First-principles data

1. double perovskite Ca2NiOsO6: r²SCANh maximum local moment m_max 1.66 Bohr magnetons, magnetization 0.00 T, E(lowest non-FM order) − E(FM) -40 meV per magnetic atom [measured: saturation moment per atom 0.048 μB (powder, 5 K, SQUID hysteresis loop to 5 T)]
2. Rb2Mg2S3 (space group C2/m): r²SCAN+rVV10 theoretical density 2.76 g/cc, energy relative to competing phases 12 meV atom⁻¹, cohesive energy 3.64 eV atom⁻¹
3. CaW3O9 (space group P21/m), (10-1) surface: DFT-r2SCAN WF 3.3 eV
4. forsterite (Mg2SiO4) (space group Pnma): r²SCAN, harmonic lowest optical phonon frequency ω_opt(Γ) in r2SCAN (< 0 if imaginary) 103 cm-1, maximum Γ-point phonon frequency ω_max (r²SCAN, no non-analytic term correction) 986 cm-1, lowest wavenumber of the cell-doubling phonons calculated with r2SCAN (negative if imaginary) 71 cm-1, largest-magnitude imaginary frequency in the r2SCAN phonon spectrum (shown as negative, 0 if none) 0 cm-1, upper limit of the r2SCAN phonon spectrum 1076 cm-1, r²SCAN mean phonon frequency 469 cm-1 [measured: highest zone-centre phonon 987 cm⁻¹ (single crystal, infrared reflectivity)]
5. NaGe3P3 (space group Pmc21): DFT-r2SCAN average volume per atom 23 Å^3/atom [measured: volume 22.51 Å³/atom (93 K, diffraction)]
6. SnO2 (space group I-42d): DFT-HSE06 theoretical electronic band gap 4.0 eV [measured: SnO2 (P42/mnm): band gap 3.62 eV (300 K)]
7. Co2MnSn (space group F-43m): DFT-r2SCAN bulk modulus B 130 GPa
8. FeCoB (space group Fmmm), double counting: fixed, bands: r2scan, kelvin: 300: r²SCAN+DMFT at 300 K with a fixed double counting, paramagnetic Eg (DMFT, paramagnetic) 0.0 eV, maximum single-axis long-lived local moment of the paramagnetic phase from DMFT 0.80 Bohr magnetons, largest equal-time local moment ⟨m_z²⟩^(1/2) from dynamical mean-field theory (DMFT) 1.95 Bohr magnetons
9. ZrTi4N (space group C2/c): DFT-r2SCAN theoretical electronic band gap 0.0 eV
10. Sr2YCu2GaO7 (space group Ima2): DFT-r2SCAN ΔHf -2.4 eV atom⁻¹
11. MnFe2Al3 (space group Pmmm): DFT-r2SCAN theoretical density 5.21 g/cc, energy relative to competing phases 29 meV atom⁻¹, cohesive energy 4.14 eV atom⁻¹, DOS at EF 0.44 per eV per atom
12. vacancy-ordered double perovskite Cs2WCl6: DFT-r2SCAN theoretical density 3.93 g/cc, energy relative to competing phases -53 meV atom⁻¹, cohesive energy 3.61 eV atom⁻¹
13. Co3Si (space group P63/mmc), non-spin-polarized: DFT-r2SCAN theoretical density 8.40 g/cc, cohesive energy 4.79 eV atom⁻¹, DOS at EF 0.964 per eV per atom
14. SrZn(CO3)2 (space group R-3): r²SCAN+rVV10 modulus of rigidity 33 GPa, E-modulus 89 GPa
15. Mn3Co4Ge (space group I4/mmm): r²SCAN+DMFT at 600 K with a fixed double counting smaller of the magnetic-ion shares of the valence and conduction band edge states in DMFT, taken as 0 when no gap exists or a wide band sets it 0.00 %, mean persistent Mn moment (DMFT) 3.27 Bohr magnetons
16. Fe3Ir8(112) slab (space group C2/m): r²SCAN+rVV10 WF 5.1 eV
17. MoP4 (space group C2/c): DFT-r2SCAN theoretical density 4.49 g/cc, cohesive energy 4.23 eV atom⁻¹, DOS at EF 0.06 per eV per atom
18. frankdicksonite (BaF2): DFT-r2SCAN modulus of rigidity 26 GPa, E-modulus 67 GPa [measured: shear modulus 25.1 GPa (frankdicksonite, 298 K), Young's modulus 65.3 GPa (single crystal, in the (111) plane, from single-crystal elastic compliances)]
19. Ca3Pd7As4 (space group C2/m): DFT-r2SCAN theoretical density 7.65 g/cc, energy relative to competing phases 2 meV atom⁻¹, cohesive energy 4.14 eV atom⁻¹, DOS at EF 0.45 per eV per atom
20. β-Mo2N(100) slab: DFT-r2SCAN surface energy per unit area 2.0 J m-2
21. LaBi2O4Br (space group P4/mmm): G0W0 from HSE06 minimum direct G0W0 band gap (HSE06 starting point) 3.30 eV, minimum direct gap minus fundamental gap (G0W0 on HSE06) 0.60 eV
22. Rh6Ga5 (space group I4/mmm), reaction: release_Ga: the RPA on a reaction (on r²SCAN's orbitals) ΔE_RPA for Ga(s) release 1.45 eV per Ga atom
23. perovskite GdNiO3 (space group Pnma): DFT-r2SCAN average volume per atom 11 Å^3/atom
24. YV6Sn6 (space group P6/mmm): DFT-r2SCAN bulk modulus B 129 GPa